Crystal	Space group	System	Method	Remark	V/N [Å3/atom]	experimental value
Hf2Cd	I4/mmm	-	TPSS	-	21	-
Sc2InGaSe6	R3	-	PBEsol	-	24	-
Pb2SbAuTe5	P3m1	-	rev-vdW-DF2	-	31	-
cubic sodium thioantimonate	-	-	r2SCAN+D3(BJ)	-	22	Na3SbS4 (P-421c): volume 23.39 Å³/atom (diffraction)
La2PtAlSn2	Imm2	-	SevenNet-l3i5 (machine-learned potential)	-	27	-
Ti4In2CN	P-3m1	-1.5% [11-20] uniaxial strain	PBEsol	-	14	-
ordered TiS1.25Se0.75	P3m1	P3m1-ordered, unlike-pair fraction 30%	GFN1-xTB (tight binding)	doubtful: it relaxed to a cell whose proportions differ from the given one's by over 8%	18	-
Cd3TeO6	P21/c	+1.5% biaxial strain in the (010) plane	PBEsol	-	13	-
V2CO	R-3m	+1% (0001) biaxial strain	PBE	-	9	-
wurtzite cadmium oxide	P6_3mc	+2% (11-20) biaxial strain	PBE+D3	-	17	unstrained CdO (Fm-3m): volume 12.95 Å³/atom (diffraction)
W3ZrS4Se4	P-6m2	+1.2% (0001) biaxial strain	PBE+D3(BJ)	-	20	-
Zr3GeO8	Pmmm	-	r2SCAN	-	12	Zr3GeO8 (I-42m): volume 10.91 Å³/atom (diffraction)
W2Mo2S5Se3	P3m1	-	r2SCAN+D3(BJ)	-	19	-
Zn7S4Se3	R3m	+0.8% (0001) biaxial strain	Stillinger-Weber (force field)	-	21	-
MoReTe4	P-6m2	-	LDA	-	24	-
hexagonal tungsten(VI) oxide	P6/mmm	+1% [11-20] uniaxial strain	MACE-MPA-0 (machine-learned potential)	-	16	unstrained WO3 (P6/mmm): volume 14.99 Å³/atom (diffraction)
Ba2ScNbO6	P4/mmm	P4/mmm order with 67% unlike pairs	PBEsol	-	14	-
hafnia (HfO2)	P4_2/nmc	-3% (110) biaxial strain	revPBE	-	11	unstrained HfO2 (P21/c): volume 11.53 Å³/atom (diffraction)
AlNb3	Fm-3m	-	PBEsol	-	17	-
AgCuO	Cmcm	-	PET-OMat-S (machine-learned potential)	-	14	-
SnO2	P3221	-	PBEsol	-	16	SnO2 (P42/mnm): volume 11.97 Å³/atom (diffraction)
cubic perovskite BiAlO3	Pm-3m	at 4 GPa	PBEsol	-	10	-
TiTaSiGe	Pmm2	-	PBEsol	-	15	-
FeOCl-type zirconium nitride bromide	-	-0.8% (001) biaxial strain	MACE-MPA-0+D3(BJ) (machine-learned potential)	-	21	unstrained ZrNBr (Pmmn): volume 21.37 Å³/atom (diffraction)
NaInClBr	P4mm	-	MACE-MPA-0 (machine-learned potential)	-	31	-
HAlO2	Pmn2_1	-	PBE	-	7	volume 7.05 Å³/atom (diffraction)
HfCl3	P63/mcm	at 0.5 GPa	PBE+D3(BJ)	-	25	-
V5CN4	R-3m	at 6 GPa	PET-MAD-S 1.6 (machine-learned potential)	-	9	-
AgGaSSe	P1	P1-ordered, unlike-pair fraction 67%	PET-OMAD-S (machine-learned potential)	-	23	-
ε-FeSi	P213	at 12 GPa	r2SCAN	-	10	-
MnNbBi2	P-3m1	-	PET-OMat-S (machine-learned potential)	-	24	-
RhNi	R-3m	-	WC	-	12	-